DFT results

Compound & Symmetry & System & Theory & Remark & Volume [Å³/atom] & experiment \\
\hline
LuCa$_2$S$_3$ & P$\bar{3}$m1 & - & SCAN+rVV10 & - & 21.3 & - \\
Y2Co2In & Immm & - & DFT (PBEsol) & - & 19.1 & - \\
Ni$_6$TaSi$_4$ & P$\bar{6}$m2 & - & DFT-LDA & - & 11.4 & - \\
sulfur mononitride (NS) & P2$_1$/c & at 6 GPa & rev-vdW-DF2 & - & 13.7 & - \\
CdSe & P42/mnm & - & Stillinger-Weber (force field) & - & 30.1 & CdSe (P63mc): volume 28.05 Å³/atom (diffraction) \\
NaMg2AlS4 & I-42m & - & hybrid DFT (HSE06) & - & 22.8 & - \\
Cs3Cl2I & P-3m1 & - & DFT (r2SCAN) & - & 47.8 & - \\
Zr$_3$LuN$_4$ & Cmmm & - & DFT (PBEsol) & - & 12.0 & - \\
SnCdPb$_2$Te$_4$ & P4mm & -1.6% biaxial strain in the (110) plane & r2SCAN+SOC & - & 31.7 & - \\
HgZrSc$_4$ & P4/mmm & - & DFT (r2SCAN) & - & 23.5 & - \\
YbMn2Sb2 & P-3m1 & - & DFT (r2SCAN) & not the ground state & 26.2 & volume 26.35 Å³/atom (diffraction) \\
ZrGe$_2$C$_3$ & Imm2 & - & PBE0-1/3 & - & 13.3 & - \\
Mo$_2$Nb & P4/mmm & - & DFT (r2SCAN) & - & 16.3 & - \\
SnGe2C2 & Imm2 & - & DFT (PBEsol) & - & 15.9 & - \\
Ni$_2$LaMgSi$_2$ & P$\bar{3}$m1 & - & PET-OMat-S (machine-learned potential) & - & 17.0 & - \\
Sn$_3$HfS$_3$Se$_5$ & P3m1 & +1% uniaxial strain along [11-20] & HSE06+D3(BJ) & - & 23.5 & - \\
In3Al4Sb7 & R3m & - & r2SCAN+rVV10+SOC & - & 31.4 & - \\
CdRb$_2$Cs$_2$P$_2$ & R$\bar{3}$m & - & SCAN & - & 42.9 & - \\
Al$_3$PSb$_2$ & Pmm2 & - & DFT (r2SCAN) & - & 26.2 & - \\
BiInO$_2$ & R$\bar{3}$m & - & SG4 & - & 16.7 & - \\
TlNa$_2$KBrCl$_3$ & Pm & - & SevenNet-0 (machine-learned potential) & - & 29.1 & - \\
CdI2-type hafnium ditelluride & - & - & rVV10 & - & 31.6 & - \\
WV$_5$C$_3$ & P3m1 & - & DFT (PBEsol) & - & 10.9 & - \\
Al$_6$N$_3$PAs$_2$ & P31m & - & DFT (r2SCAN) & - & 15.6 & - \\